Calculated properties

r2SCAN+rVV10 gives C₅H₆N₂ [P2₁2₁2₁] a mean Bader charge (C) of 0.29 e, a mean Bader charge (H) of 0.20 e and a mean Bader charge (N) of -1.32 e.

r2SCAN+rVV10 shifted to the HSE06 gap predicts that C13H9BCl3N [P-1] has a calculated onset above band gap of 0.09 eV, an onset of direct absorption at 10 per μm of 2.71 eV, a direct absorption at 589 nm of 0.00 per μm and an efficiency of an ideal solar cell 0.5 μm thick by direct absorption of 10.0 %.

r2SCAN+rVV10 predicts that Ba(C₂H₂O₄)(C₂O₄)·2H₂O [C2/c] has a bulk modulus of 34 GPa.

HSE predicts that K2SrHgF8 [P2/m] has a calculated band gap of 1.45 eV.

r2SCAN shifted to the HSE06 gap predicts that BaHgO₂ [P6₃22] has a refractive index at 589 nm (across c) of 1.98 and a refractive index at 589 nm (along c) of 2.18.

r²SCAN gives GdOsB4 [Pbam] a log moment slope with log volume of 0.02 and a hydrostatic bulk modulus of 239 GPa.

r2SCAN+rVV10 predicts that (HCl)2(Br2) [P-1] has an electrons per atom (filled shells, H 1s) of 0.4, a band centre from the valence band top (filled shells, H 1s) of -5.49 eV, an electrons per atom (filled shells, Br 4p) of 5.0, a band centre from the valence band top (filled shells, Br 4p) of -1.85 eV, an electrons per atom (filled shells, Cl 3p) of 5.3 and a band centre from the valence band top (filled shells, Cl 3p) of -2.48 eV.

r2SCAN shifted to the HSE06 gap + spin-orbit coupling predicts that CsTl₂AcCl₆ [R3] has a refractive index at long wavelengths of 1.78, an electronic permittivity of 3.18, a refractive index at 589 nm of 1.83, a birefringence at long wavelengths of 0.023, a birefringence at 589 nm of 0.025 and a Abbe number of 26.

HSE gives Rb₂(O₂)(OH) [Fmmm] a sizes of the largest moments within atomic spheres (O) of 0.31 μB.

r²SCAN predicts that CsCl-type ErCd has a reflectance (450 nm) of 49 %, a reflectance (550 nm) of 49 %, a reflectance (633 nm) of 51 % and a reflectance (650 nm) of 51 %.

r2SCAN shifted to the HSE06 gap gives silver ditungstate [P1̄] a refractive index at 589 nm (at 37° from a) of 2.25, a refractive index at 589 nm (at 31° from b) of 2.32 and a refractive index at 589 nm (at 5° from c) of 2.41.

r²SCAN predicts that AgAuF₃ [Pmmn] has an electron density of states mass of 1.8 m_e, an effective density of conduction states at 300 K of 6.2e+19 per cm³, a distance to the next conduction band of its spin of 0.00 eV, a hole mass of 0.35 m_e, a hole density of states mass of 3.7 m_e and an effective density of valence states at 300 K of 1.8e+20 per cm³.

r²SCAN predicts that Ta₂V₃Ge [R3̄m] has a mean Bader basin volume (Ta) of 17.7 Å³, a mean Bader basin volume (V) of 12.2 Å³ and a mean Bader basin volume (Ge) of 17.6 Å³.

r2SCAN shifted to the HSE06 gap predicts that Li₇PaSe₆ [R3] has an onset of direct absorption at 1 per μm of 3.00 eV, a calculated onset above band gap of 0.08 eV, an onset of direct absorption at 10 per μm of 3.25 eV, a direct absorption at 589 nm of 0.00 per μm and an efficiency of an ideal solar cell 0.5 μm thick by direct absorption of 4.2 %.

r2SCAN+U gives Ba₆ZnCo₅Si₆O₂₄ [P1] a mean electron mass of 0.59 m_e.

r²SCAN gives Ta₃Si [Pnma] an absorption of a small sphere in water (400 to 700 nm) of 11 μm²/μm³ and an absorption of a small sphere in water (700 to 1350 nm) of 4.3 μm²/μm³.

r²SCAN gives K₃DyV₂O₈ [P3̄m1] (remark: 4f levels left out) a gap slope with pressure of 8.4 meV/GPa, a calculated gap slope with log volume of -0.41 eV, a calculated least direct gap slope with log volume of -0.38 eV and a hydrostatic bulk modulus of 48.8 GPa.

r2SCAN+rVV10 predicts that Sr₃BiP [Pnma] has an electrons per atom (filled shells, Bi 6s) of 1.8, a band centre from the valence band top (filled shells, Bi 6s) of -9.45 eV, an electrons per atom (filled shells, Bi 6p) of 4.9, a band centre from the valence band top (filled shells, Bi 6p) of -0.84 eV, an electrons per atom (filled shells, P 3p) of 5.0 and a band centre from the valence band top (filled shells, P 3p) of -1.03 eV.

r2SCAN + spin-orbit coupling predicts that hexaindium heptasulfide [P2₁/m] has a r2SCAN gap with the coupling of 0.46 eV. As measured, it has a band gap of 0.93 eV (optical band-edge spectroscopy).

r²SCAN predicts that Lu₄PdGa₁₂ [Im3̄m] has a unscreened plasma energy of free electrons of 3.62 eV, a lowest plasmon of 14.51 eV, a plasmonic quality −ε1/ε2 at 633 nm of 0.24, a sunlight absorbed by an opaque piece of 32 %, a daylight through a 10 nm film of 15 % and a mean interband ε2 from 800 to 2500 nm of 66.

r2SCAN+rVV10 predicts that C17H19ClN2S [Pc] has a quadrupole coupling size (Cl) of 5.89 MHz and a highest NQR line (Cl) of 3.25 MHz.

r2SCAN+rVV10 gives Sr2Pd3Bi2 [C2/m] an electrons per atom (filled shells, Pd 4d) of 9.5, a band centre from the Fermi level (filled shells, Pd 4d) of -2.65 eV, an electrons per atom (filled shells, Bi 6s) of 1.8, a band centre from the Fermi level (filled shells, Bi 6s) of -11.22 eV, an electrons per atom (filled shells, Bi 6p) of 3.8 and a band centre from the Fermi level (filled shells, Bi 6p) of -2.85 eV.

r²SCAN predicts that Ni₆GaAl₅ [Cmmm] has an energy of formation of -0.62 eV/atom.

r²SCAN predicts that TbHoO₂(OH)₂ [Pm] has an electron density of states mass of 0.47 m_e, an effective density of conduction states at 300 K of 8e+18 per cm³, a distance to the next conduction band of 0.53 eV, a hole mass of 1.7 m_e, a hole density of states mass of 2.3 m_e and an effective density of valence states at 300 K of 8.7e+19 per cm³.

r²SCAN gives Zr₃Co₂Zn [P4/mmm] (remark: metallic, and in good metals electrons carry most of the heat) a bulk over shear modulus of 2.07, a longitudinal sound speed of 5.29 km/s, a transverse sound speed of 2.87 km/s, a mean sound speed of 3.20 km/s, a Debye temperature of 369 K and a minimum lattice thermal conductivity of 0.92 W/(m K).

HSE gives Pr₂SnI₂ [P3̄m1] (remark: 4f levels left out) a calculated least direct gap of 0.57 eV.

r²SCAN predicts that Heusler LaAg₂In has an absorption of a small sphere in water (400 to 700 nm) of 24 μm²/μm³ and an absorption of a small sphere in water (700 to 1350 nm) of 4.3 μm²/μm³.

r²SCAN gives ScRuGa3 [Pm-3m] a unscreened plasma energy of free electrons of 3.62 eV, a lowest plasmon of 16.74 eV, a sunlight absorbed by an opaque piece of 46 %, a daylight through a 10 nm film of 20 % and a mean interband ε2 from 800 to 2500 nm of 23.

r2SCAN+U gives ludlamite (Fe₃(PO₄)₂·4H₂O) a shear modulus of 32.9 GPa, a Young's modulus of 85.6 GPa, a Poisson ratio of 0.30, a density of 3.17 g/cm³, a hydrostatic bulk modulus of 68.0 GPa and a universal anisotropy index of 0.49. Experimentally, it has a density of 3.21 g/cm³ (ludlamite, calculated from X-ray cell).

r2SCAN+rVV10 gives BiN₃S₄Cl₄ [P1̄] a field gradient Vzz (Bi) of -19.1 ×10²¹ V/m², a field gradient's asymmetry (Bi) of 0.31, a quadrupole coupling size (Bi) of 195 MHz and a highest NQR line (Bi) of 32.2 MHz.

r2SCAN shifted to the HSE06 gap predicts that BaZn(TeO₃)Cl₂ [Pnma] has a refractive index at long wavelengths of 1.81, an electronic permittivity of 3.29, a refractive index at 589 nm of 1.85, a birefringence at long wavelengths of 0.021, a birefringence at 589 nm of 0.025 and a Abbe number of 35.

r²SCAN predicts that YNi₄Cd [F4̄3m] (remark: metallic, and in good metals electrons carry most of the heat) has a bulk over shear modulus of 2.16, a longitudinal sound speed of 5.24 km/s, a transverse sound speed of 2.80 km/s, a mean sound speed of 3.13 km/s, a Debye temperature of 386 K and a minimum lattice thermal conductivity of 1.0 W/(m K).